First-principles data

formula; space group; system; theory; remark; result; lab value
Hg3TeS2; C2; using the Cd3TeS2 cell parameters; PET-OMat-S (machine-learned potential); -; lowest optical phonon frequency at Γ (imaginary shown as negative) 25.12 1/cm; -
Ir-Rh-Al compound Ir2RhAl3; Cmmm; biaxially strained by -1% in the (001) plane; r2SCAN; -; "distance from iridium to the furthest atom in its first coordination sphere 2.592 Å; perpendicular strain ε_⊥ along the (001) normal 0.962 %"; -
copper indium gallium sulfide Cu2InGaS4; I-42m; -; LDA; doubtful: it includes the strain energy of another functional's geometry; formation energy from the elements -0.62 eV per atom; -
indium aluminum phosphide In3Al4P7; R3m; -; PET-OMAD-S (machine-learned potential); -; "lowest optical phonon frequency at Γ (imaginary shown as negative) 34.96 1/cm; mean κ_lat (T = 300 K) 26.80 W/(m K); lattice contribution to the thermal conductivity normal to the c axis at 300 K 31.64 W/(m K); c-axis component of the lattice thermal conductivity tensor at 300 K 17.13 W/(m K); κ_l,avg (300 K, no isotope scattering) 26.86 W/(m K)"; -
AlRuGa; Pmmm; -; SevenNet-l3i5 (machine-learned potential); -; lowest optical phonon frequency at Γ (imaginary shown as negative) 112.1 1/cm; -
beryllium zinc cadmium sulfide Be2ZnCdS4; Pm; using the Be2ZnCdSe4 cell parameters; r2SCAN; -; "lowest optical phonon frequency at Γ (imaginary shown as negative) 71.95 1/cm; average electronic part of the relative permittivity 5.199; long-wavelength index of refraction (isotropic average) 2.280"; -
Ca-Ag-La compound CaAg2La; Fm-3m; -; PET-OMAD-S (machine-learned potential); -; volume 25.8 Å^3/atom; -
magnesium mercury tin phosphide MgHgSn2P4; I-4; [001] axis strained uniaxially by +1.6%; HSE06; -; "unit cell dimension a 5.870 Å; lattice constant c 11.72 Å; ρ_calc 4.823 g cm⁻³; mean NN distance 2.530 Å; minimum distance from Hg to its nearest neighbors 2.575 Å; distance from mercury to the furthest atom in its first coordination sphere 2.575 Å"; -
PbGe5Si2; Pmm2; -; GFN1-xTB (tight binding); -; mean density of states in a window of roughly ±0.4 eV centred on E_F 0.161 states/eV per atom; -
CrAs2; P63/mmc; -; SOGGA11; -; "Hill shear modulus 43.43 GPa; VRH Young's modulus 115.1 GPa; elastic constant C11 132.8 GPa; elastic constant C12 83.18 GPa; elastic constant C13 71.65 GPa; elastic constant C33 327.6 GPa"; -
ordered InP0.5As0.5; C2/m; -; HSE06; -; calculated minimum direct band gap 0.903 eV; -
Pd-Ag-Zn compound PdAg3Zn4; P4/mmm; -; HISS; -; volume 15.5 Å^3/atom; -
TmBi2O4Br; P4/mmm; -; PBEsol; -; "unit cell dimension a 3.845 Å; lattice constant c 9.103 Å; ρ_calc 9.016 g cm⁻³; mean NN distance 2.392 Å; minimum distance from O to its nearest neighbors 2.227 Å; distance from oxygen to the furthest atom in its first coordination sphere 2.354 Å"; a = 3.853, c = 9.137 Å (diffraction)
hafnium vanadium carbide HfV2C2; Immm; -; r2SCAN; -; lowest optical phonon frequency at Γ (imaginary shown as negative) 158.9 1/cm; -
NiAs-type magnesium telluride; P63/mmc; -; BLYP; -; calculated E_gap 0.84 eV; MgTe (phase not stated): band gap 3.49 eV
Mn-Pd-Fe compound Mn4Pd3Fe; P4/mmm; -; r2SCAN; -; lowest optical phonon frequency at Γ (imaginary shown as negative) 82.51 1/cm; -